Simulation summary

* Mg4Cu3O7 (R-3m): SevenNet-l3i5 (machine-learned potential) lowest zone-center optical phonon frequency (negative if imaginary) -207.1 cm^-1
* hexagonal Al1 In1 O3 (P6₃/mmc), on the lattice of InGaO3: PET-OMat-S (machine-learned potential) lowest zone-center optical phonon frequency (negative if imaginary) 86.50 cm^-1
* tetragonal Ba2 O6 Pb1 Ti1 (P4mm): MACE-MPA-0 (machine-learned potential) lowest zone-center optical phonon frequency (negative if imaginary) 63.02 cm^-1
* InBaH3 (Pm-3m), on the lattice of LiBaH3: SevenNet-0 (machine-learned potential) lowest zone-center optical phonon frequency (negative if imaginary) -374.2 cm^-1
* cubic Au1 Li2 Sn1 (F4̄3m): PBE+D3(BJ) lowest zone-center optical phonon frequency (negative if imaginary) 122.8 cm^-1
* rhombohedral InGaZnO₄ (IGZO) (R3m), +1.2% biaxial strain in the (0001) plane: PET-OMat-S (machine-learned potential) lowest zone-center optical phonon frequency (negative if imaginary) 86.94 cm^-1
* alpha-tin, +1.6% uniaxial strain along [001]: GFN1-xTB (tight binding) lowest zone-center optical phonon frequency (negative if imaginary) 212.3 cm^-1
* tetragonal N2 Sc1 Y1 (I4₁/amd): DFT-PBE (remark: doubtful) lowest zone-center optical phonon frequency (negative if imaginary) -89.03 cm^-1
* orthorhombic ordered Zr₀.₂₅Ti₁.₇₅N (Amm2): DFT-PBE lowest zone-center optical phonon frequency (negative if imaginary) 70.07 cm^-1
* Be (P63/mmc), at 16 GPa: PET-OMAD-S (machine-learned potential) lowest zone-center optical phonon frequency (negative if imaginary) 511.5 cm^-1
* antifluorite lithium oxide: DFT-PBE lowest zone-center optical phonon frequency (negative if imaginary) 431.3 cm^-1, direction-averaged optical dielectric constant 2.924, n_avg (long-wavelength limit, mean over directions) 1.710, n_e − n_o 0.000 [experimental value: electronic permittivity = 2.68 (infrared reflectivity), refractive index = 1.644 (at 589.3 nm, 293 K)]
* wurtzite cadmium telluride (P6₃mc), +0.8% biaxial strain in the (0001) plane: WC lowest zone-center optical phonon frequency (negative if imaginary) 24.71 cm^-1